DFT results

At the DFT-PBE level, PtCo3Ge4 (space group Pm, #6) shows a heat of formation of -0.21 eV per atom.
At the PET-OMAD-S (machine-learned potential) level, B3N2P (space group Imm2, #44) (+1.6% uniaxial strain along [100]) shows a mean atomic volume of 7.7 Å³/atom.
At the HSE06@PBE level, ordered Si1.5Ge1.5N4 (space group Pm, #6) (+0.5% biaxial strain in the (001) plane) shows a theoretical E_g^dir of 4.615 eV.
At the rev-vdW-DF2 level, TiS2 (space group P63mc, #186) shows a mean atomic volume of 19.2 Å³/atom. Measurements on TiS2 (C2/m) find a volume of 39.12 Å³/atom (diffraction).
According to SCAN, TiMoSi4 (space group Amm2) has a density of states N(E) averaged over approximately E_F ± 0.2 eV of 0.537 states/eV per atom.
According to DFT-PBEsol, Pb2ScVO6 (space group Amm2) has a heat of formation of -2.23 eV per atom.
At the DFT-PBEsol level, ThCo5 (space group P6/mmm, #191) shows a theoretical VBM–CBM gap of 0.00 eV.
At the SevenNet-l3i5 (machine-learned potential) level, LuTiSi2O7 (space group C2/c) shows a mean atomic volume of 12.0 Å³/atom.
At the DFT-PBE level, CrVO4-III (-0.5% uniaxial strain along [001]) shows a longest center-to-vertex distance in the O coordination polyhedron of 2.010 angstrom and an average transverse strain of 0.098 %.
At the DFT-PBEsol level, zeta-Fe2N-type W2C (+1.6% uniaxial strain along [001]) shows a lattice constant a of 4.682 angstrom, a b of 6.028 angstrom, a unit-cell edge length c of 5.265 angstrom, a density of 16.97 g/cc, an average distance from each atom to its closest neighbor of 2.100 angstrom and a minimum first-shell coordination distance d_min of W of 2.100 angstrom. In the lab, W2C (Pbcn) shows a = 4.719, b = 6.017, c = 5.181 Å (single crystal, single-crystal X-ray diffraction, on the paper's own axes). In the lab, unstrained W2C (phase not stated) shows a density of 17.15 g/cm³ (given as specific gravity).
According to PW91, Y2HfZrO7 (space group Cm, #8) has a hole effective mass (harmonic mean over directions) of 1.750 m_e.
At the PBE+D3 level, LiSbTe2 (space group R-3m, #166) shows a heat of formation of -0.47 eV per atom.
According to MACE-MPA-0 (machine-learned potential), ordered Co2In0.5Ga0.5 (space group P-6m2, #187) has a heat of formation of 0.14 eV per atom.
At the DFT-PBE level, FeCoSi (space group P-3m1) (+1.2% biaxial strain in the (0001) plane) (remark: doubtful) shows a density of states N(E) averaged over approximately E_F ± 0.2 eV of 0.479 states/eV per atom, a DOS spin polarization near E_F of 7.75 % and an energy relative to the unstrained structure of 4.030 meV/atom.
According to CHGNet 0.3.0 (machine-learned potential), α-Sn (space group Fd-3m) (remark: without LO-TO splitting) has a highest-frequency Γ mode without LO–TO splitting of 137 1/cm. Measurements on Sn (diamond cubic (alpha-Sn), Fd-3m) find a highest zone-centre phonon of 198 cm⁻¹ (film, 300 K, Raman spectroscopy).
At the DFT-PBEsol level, AuCu3Sn4 (space group P2/m, #10) (+1% biaxial strain in the (001) plane) (remark: doubtful) shows an energy relative to the unstrained structure of 1.062 meV/atom.